Calculated properties

r²SCAN gives AgC2N3 in Cmcm, #63 (+1% uniaxial strain along [001]) a cell volume per atom of 14.4 A^3/atom. As measured, unstrained AgC2N3 (Pnma) has a volume of 14.53 Å³/atom (diffraction). MACE-MPA-0 (machine-learned potential) predicts that ScBiO4 in Cmmm (remark: without LO-TO splitting) has a top zone-centre optical mode of 605 cm-1. r²SCAN predicts that BaZnGeS4 in P21/m, #11 has a ρ of 3.807 g/cm^3, an average nearest-neighbor distance ⟨dNN⟩ of 2.365 Å, a lattice constant a of 6.042 Å, a b lattice parameter of 7.271 Å, a c of 8.250 Å and a β (conventional cell) of 103.8 deg. HSE predicts that BeHg3TeSe3 in Cm, #8 has a calculated smallest valence-to-conduction band gap at the same k-point of 0.540 eV. r²SCAN gives D022 VPt3 in I4/mmm, #139 a ΔHf of -0.51 eV per atom. As measured, it has a formation enthalpy of -110 kJ/mol (direct synthesis calorimetry at 1473 K). r²SCAN gives Be2Ge2PSbAs2 in P1 (P1 order with 58% unlike pairs) a ρ of 4.714 g/cm^3, an average nearest-neighbor distance ⟨dNN⟩ of 2.277 Å, a lattice constant a of 6.685 Å, a b lattice parameter of 6.692 Å and a c of 7.757 Å. GGA-PBEsol predicts that MoZn2Cu in I4/mmm has a calculated band-gap energy of 0.00 eV. OFR2 predicts that Ta2Nb3Au in Cmmm, #65 has a cell volume per atom of 17.5 A^3/atom. r²SCAN gives PbLaPSe in R3m, #160 a cell volume per atom of 29.2 A^3/atom. HSE06+D3(BJ) predicts that ZrTaSn2S8 in P2/m, #10 has a calculated band-gap energy of 0.00 eV. rSCAN gives ordered K0.6Na0.4Br in I4/mmm, #139 a CBM effective mass of 0.37 m0. PET-OMat-S (machine-learned potential) predicts that ordered AlP0.625As0.375 in Amm2, #38 (on the lattice of Al8P5Sb3) has an incompressibility of 49 GPa. GGA-PBEsol gives CdZn4SSe4 in I-4m2, #119 a Debye characteristic temperature from elastic data of 259.1 K. SevenNet-0+D3(BJ) (machine-learned potential) gives K2CdCl4 in C2/m, #12 a ΔHf of -1.79 eV per atom. HSE gives Cd6S2SeTe3 in P3m1 (-1% uniaxial strain along [0001]) a cell volume per atom of 30.7 A^3/atom. GGA-PBEsol gives RuCo2Ni2Si10 in R3m, #160 (at 3 GPa) an electronic density of states near the Fermi level (within about 0.4 eV) of 0.273 states/eV per atom.